DFT results

Crystal & Symmetry & System & Theory & Result & expt. \\
\hline
Sn2CaSrTeS3 & Pm, No. 6 & - & r2SCAN & a-axis length 7.520 angstrom; lattice parameter b 4.199 angstrom; unit-cell parameter c 7.681 angstrom; density 4.246 g/cm³; average nearest-neighbour interatomic distance 2.760 angstrom; β angle of the conventional unit cell 108.3 deg & - \\
fluorite-type plumbous fluoride & - & - & r2SCAN & a-axis length 5.919 angstrom; density 7.854 g/cm³; average nearest-neighbour interatomic distance 2.563 angstrom; closest interatomic contact involving lead 2.563 angstrom & a = 5.931 Å (diffraction), density 7.66 g/cm³ (CaF2 type) \\
CuSbAs2 & I-42d & - & r2SCAN & a-axis length 5.768 angstrom; unit-cell parameter c 11.62 angstrom; density 5.756 g/cm³; average nearest-neighbour interatomic distance 2.440 angstrom & - \\
Zr2HfN & C2, No. 5 & +0.5% uniaxial strain along [100] & r2SCAN & a-axis length 5.637 angstrom; lattice parameter b 9.769 angstrom; unit-cell parameter c 5.240 angstrom; density 8.631 g/cm³; average nearest-neighbour interatomic distance 2.251 angstrom; shortest bond length from Hf to its first coordination sphere 2.235 angstrom & - \\
VRh & P4/mmm & - & r2SCAN & a-axis length 2.718 angstrom; unit-cell parameter c 3.628 angstrom; density 9.533 g/cm³; average nearest-neighbour interatomic distance 2.643 angstrom; average distance from V to its 12 nearest neighbors 2.668 angstrom & a = 2.749, c = 3.595 Å (diffraction) \\
VTiGe & P4/nmm, No. 129 & - & r2SCAN & a-axis length 3.569 angstrom; unit-cell parameter c 7.041 angstrom; density 6.347 g/cm³; average nearest-neighbour interatomic distance 2.572 angstrom; closest interatomic contact involving vanadium 2.524 angstrom & - \\
AlCu5 & P-62m, No. 189 & - & r2SCAN & a-axis length 4.432 angstrom; unit-cell parameter c 4.177 angstrom; density 8.055 g/cm³; average nearest-neighbour interatomic distance 2.554 angstrom & - \\
AlInSb2 & P3m1, No. 156 & -0.75% biaxial strain in the (0001) plane & r2SCAN & a-axis length 4.453 angstrom; unit-cell parameter c 7.429 angstrom; density 5.016 g/cm³; average nearest-neighbour interatomic distance 2.712 angstrom; shortest bond length from Sb to its first coordination sphere 2.678 angstrom; d_max from Sb to its first coordination shell 2.836 angstrom & - \\